According to r2SCAN meta-GGA, tetragonal yttrium technetium silicide YTcSi in P4/nmm, tetragonal has a V/N of 19 Å³ per atom. According to r2SCAN meta-GGA, monoclinic cesium copper selenide Cs3Cu8Se6 in C2/m, monoclinic has a V/N of 23 Å³ per atom. Measurements on Cs3Cu8Se6 (C2/m) find a volume of 22.98 Å³/atom (diffraction).